{"formula": "Y2Si2O7", "sg": "C2/c", "xc": "r2SCAN+rVV10", "volume [A^3/atom]": 12.0, "expt.": "Y2Si2O7 (C2/m): volume = 12.92 Å³/atom (280 K, diffraction)"}
{"formula": "NaMo3Si6N12", "sg": "P-62m", "xc": "r2SCAN+rVV10, for its lowest face", "E_surf [J m⁻²]": 0.16, "work function [eV]": 3.27}
{"formula": "(001) VZrGe surface", "sg": "I4/mmm, #139", "xc": "DFT (r2SCAN)", "surface energy [J m⁻²]": 1.84}
{"formula": "(0001) Al6Pt3Ni surface", "sg": "P-3m1, #164", "case": "without spin polarization", "xc": "DFT (r2SCAN)", "surface energy [J m⁻²]": 1.64}
{"formula": "Ni4GeSi7", "sg": "P-43m, #215", "xc": "DFT (r2SCAN)", "formation energy from the elements [eV per atom]": -0.31}
{"formula": "Sn2Ca3O7", "sg": "Pnma, #62", "xc": "DFT (r2SCAN)", "calculated E_gap [eV]": 3.49}
{"formula": "Al3LaCaO7", "sg": "P21, #4", "xc": "DFT (r2SCAN)", "calculated E_gap [eV]": 5.01}
{"formula": "(001) Ga3Rh10Ti7 surface", "sg": "Cm, #8", "case": "sites: 2", "xc": "the study of adsorption in the RPA (on RPBE's orbitals and structures)", "RPA energy of atop CO relative to its most stable non-atop site [eV]": -0.10}
{"formula": "CdNa3OF3", "sg": "P4/mmm, #123", "xc": "r2SCAN+rVV10", "G [GPa]": 42, "Young's modulus [GPa]": 107}
{"formula": "SnFe8Se18", "sg": "P21, #4", "xc": "r2SCAN+rVV10", "formation energy from the elements [eV per atom]": -0.32}
{"formula": "TaGaF6", "sg": "P42/mcm, #132", "xc": "hybrid DFT (HSE06)", "calculated smallest direct band-gap energy E_g,dir [eV]": 4.92, "calculated E_g (with SOC) [eV]": 4.87}
{"formula": "Mo4Ta8AsS23", "sg": "Cm, #8", "xc": "DFT (r2SCAN)", "formation energy from the elements [eV per atom]": -1.05}
{"formula": "Ga2CaSiO6", "sg": "P-1, #2", "xc": "hybrid DFT (HSE06)", "calculated E_gap [eV]": 5.39}
{"formula": "(01-12) GaCr3W2 surface", "sg": "P-3m1, #164", "xc": "DFT (r2SCAN)", "work function φ [eV]": 4.82}
{"formula": "Ge3MoTe3O2F16", "sg": "C2, #5", "xc": "r2SCAN+D4", "D_calc [g/cm^3]": 4.52, "decomposition energy ΔE_d (compound minus competing phases) [meV per atom]": -2}
{"formula": "Al9Mg7Sr2BaCsN16", "sg": "P1, #1", "xc": "DFT (r2SCAN)", "calculated E_gap [eV]": 3.15}
{"formula": "NiRh3Al5O", "sg": "P-4m2", "xc": "DFT (r2SCAN)", "magnetic moment [μ_B/atom]": 0.01}
{"formula": "Zr6C2N", "sg": "C2/m", "xc": "DFT (r2SCAN)", "magnetic moment [μ_B/atom]": 0.00}
{"formula": "ZnBeC2N4", "sg": "I212121, #24", "xc": "hybrid DFT (HSE06)", "calculated E_gap [eV]": 5.14}
{"formula": "(110) HgMoTi2 surface", "sg": "Fm-3m, #225", "xc": "r2SCAN+rVV10", "surface energy [J m⁻²]": 2.18}
{"formula": "Rh2FeSc", "sg": "Fm-3m, #225", "xc": "DFT (r2SCAN)", "D_calc [g/cm^3]": 8.57, "cohesive energy (E_coh) [eV per atom]": 5.51, "Fermi-level density of states [per eV per atom]": 0.446}
{"formula": "W2Li6Te3Se4", "sg": "C2, #5", "xc": "r2SCAN+rVV10", "D_calc [g/cm^3]": 5.86, "decomposition energy ΔE_d (compound minus competing phases) [meV per atom]": 84, "cohesive energy (E_coh) [eV per atom]": 3.86}
{"formula": "SrH2Te2O8", "sg": "C2/c, #15", "xc": "DFT (r2SCAN)", "calculated E_gap [eV]": 3.05}
{"formula": "MoBe6Hg32LiSe40", "sg": "P-4, #81", "xc": "r2SCAN+rVV10", "largest local moment [Bohr magnetons]": 1.27, "volume magnetization μ_0M [T]": 0.01, "magnitude of the spin polarization at the Fermi level [%]": 22, "FM stabilisation energy against the most favourable competing order [meV per magnetic atom]": 6}
{"formula": "PbZn8Ni10Te2", "sg": "I4/mmm, #139", "xc": "DFT (r2SCAN)", "formation energy from the elements [eV per atom]": -0.20}
{"formula": "(111) Pt5YSi surface", "sg": "P4/mmm, #123", "xc": "DFT (r2SCAN)", "work function φ [eV]": 4.58}
{"formula": "Cu5AuGa2Al4O12", "sg": "P2/m", "xc": "DFT (r2SCAN)", "Young's modulus [GPa]": 212}
{"formula": "Ca4SiTe2", "sg": "I-42d, #122", "case": "neutral vacancy on the Te sublattice", "xc": "r2SCAN+rVV10", "vacancy-induced change in total magnetic moment [Bohr magnetons]": 0.00}
{"formula": "Nb4KrF22", "sg": "P-1, #2", "xc": "r2SCAN+rVV10", "volume [A^3/atom]": 15.0}
{"formula": "(10-14) MnMgO3 surface", "sg": "R3c, #161", "xc": "DFT (r2SCAN)", "remark": "may be polar", "surface energy [J m⁻²]": 1.80}
{"formula": "delafossite CuAlO2", "sg": "R-3m", "case": "neutral O vacancy", "xc": "r2SCANh", "vacancy-induced change in total magnetic moment [Bohr magnetons]": 0.00}
{"formula": "Al3In4LiAs6Te2", "sg": "P-4m2, #115", "xc": "r2SCAN+rVV10", "formation energy from the elements [eV per atom]": -0.53}